Formula	Space group	System	Functional	Remark	Result	measured
Co1 H1 O2	Pmn21, no. 31	-	r²SCAN+rVV10	-	formation energy -1.29 eV per atom	-
B3 Mo1 Y1	Cmcm, no. 63	-	PBE	-	bulk modulus K 208 GPa	-
Co1 Mn2 O4	Imma, no. 74	-	r²SCAN+U+rVV10	-	highest magnetic moment on any atom 3.92 Bohr magnetons; magnetisation μ0M 0.78 T; magnetic energy difference ΔE = E_other − EFM (lowest-energy other order) -51 meV per magnetic atom	Co1 Mn2 O4 (spinel): saturation moment per atom 0.014 μB (4 K)
H1 Rb1 Se2 V2	P4/mmm, no. 123	-	r²SCAN	-	average volume per atom 20.1 Å3/atom	-
C15 SrIr2	-	-	r²SCAN	-	average volume per atom 19.0 Å3/atom	-
stibnite-type Bi2S3	-	-	r²SCAN	-	r2SCAN electronic dielectric constant 11.89	electronic permittivity 10.9 (orthorhombic)
Br1 Co1 K3 O3	P63/m, no. 176	-	r²SCAN+U+rVV10	-	D_calc 3.08 g/cm^3; energy relative to the most stable decomposition products 38 meV/atom	-
Cl18 K2 Mn1 Nb6	R-3, no. 148	-	r²SCAN+U	-	average volume per atom 23.1 Å3/atom	-
Cs1 F6 Tl1 V2	P-6m2, no. 187	-	r²SCAN+U	-	D_calc 5.27 g/cm^3; energy relative to the most stable decomposition products 111 meV/atom	-
Ba1 O6 Os1 Ru1	P2/m, no. 10	-	r²SCAN	-	D_calc 6.40 g/cm^3; E_coh 5.34 eV per atom	-
Ga1 La3 Mg1 S7	P63, no. 173	-	HSE06	-	average volume per atom 23.1 Å3/atom	-
alpha-Bi2O3	P21/c	-	PBE	-	formation energy -1.12 eV per atom	formation enthalpy -138 kcal/mol (298 K)
B2 Co1 Gd1 Ir2	P6222, no. 180	-	r²SCAN	the magnetic order is undecided	highest magnetic moment on any atom 7.10 Bohr magnetons; magnetisation μ0M 0.95 T; spin polarization ratio at the Fermi energy (absolute value) 12 %; magnetic energy difference ΔE = E_other − EFM (lowest-energy other order) -15 meV per magnetic atom	-
Ir3 Os3 Ta2	P63/mmc, no. 194	-	PBE	-	magnetic moment 0.00 μ_B/atom	-
rock salt LuSe	Fm-3m, no. 225	-	r²SCAN	-	shear modulus 32 GPa; elastic modulus (E) 87 GPa	-
Br6 P1 Rb2 Tl1	Fm-3m, no. 225	-	r²SCAN	-	D_calc 4.11 g/cm^3; energy relative to the most stable decomposition products 60 meV/atom; E_coh 2.59 eV per atom	-
Ac2 Cr1 Fe1 O6	R-3, no. 148	-	r²SCAN+U	-	D_calc 8.73 g/cm^3; energy relative to the most stable decomposition products 9 meV/atom	-
Lu7 Pt2 Sb2	Imm2, no. 44	-	PBE	-	average volume per atom 25.8 Å3/atom	-
Mn1 O5 V4	C2/m, no. 12	transition: Néel	r²SCAN disordered spins, mean field	-	MFA antiferromagnetic ordering temperature T_N from disordered magnetic moments 897 K	-
HgZnGeS4	Pc	-	HSE06	-	computed smallest direct gap 2.74 eV; bandgap calculated with spin–orbit coupling (SOC) 2.73 eV; D_calc 4.72 g/cm^3; energy relative to the most stable decomposition products 18 meV/atom	-
Lu2 O2 S1	P-3m1, no. 164	-	HSE06	-	computed smallest direct gap 4.24 eV	band gap 4.48 eV (powder, diffuse reflectance)
B2 Mo3 Si4 Ti9	P-62m, no. 189	-	r²SCAN	-	magnetic moment 0.00 μ_B/atom	-
Mn2GeO4	Cmcm	double counting: following, kelvin: 600	PBEsol+DMFT at 600 K, paramagnetic	-	Eg (DMFT, paramagnetic) 3.1 eV; largest screened local moment along one axis from paramagnetic DMFT 4.9 Bohr magnetons; max. local √⟨m_z²⟩ (DMFT) 4.87 Bohr magnetons	-
Ni3CuH2	Cmmm	-	r²SCAN	-	magnetic moment 0.10 μ_B/atom	-
Ca1 Co4 Cs1 P4	P4/mmm, no. 123	-	r²SCAN	-	formation energy -0.69 eV per atom	-
Ge3 La1 Ti1	P63/mmc, no. 194	-	r²SCAN	-	magnetic moment 0.00 μ_B/atom	-
LiScS2	Cm	no spin	r²SCAN	-	D_calc 2.68 g/cm^3; E_coh 4.84 eV per atom	-
Ag2 Hg1 I2 S1	Cmc21, no. 36	-	r²SCAN+rVV10	-	D_calc 6.34 g/cm^3; energy relative to the most stable decomposition products 4 meV/atom; E_coh 2.44 eV per atom	Ag2 Hg1 I2 S1 (orthorhombic): density 6.35 g/cm³ (X-ray density)
vacancy-ordered double perovskite Rb2GeCl6	-	-	PBE	-	magnetic moment 0.00 μ_B/atom	-
B2 Co2 Sr1	I4/mmm, no. 139	-	r²SCAN	-	D_calc 5.53 g/cm^3; energy relative to the most stable decomposition products -29 meV/atom; E_coh 5.01 eV per atom; D(EF) 0.22 per eV per atom	-
Zr3OS	Cmcm	-	PBE	-	computed E_gap 0.00 eV	-
Ca2 Na2 O6	I213, no. 199	-	r²SCAN	-	average volume per atom 17.1 Å3/atom	-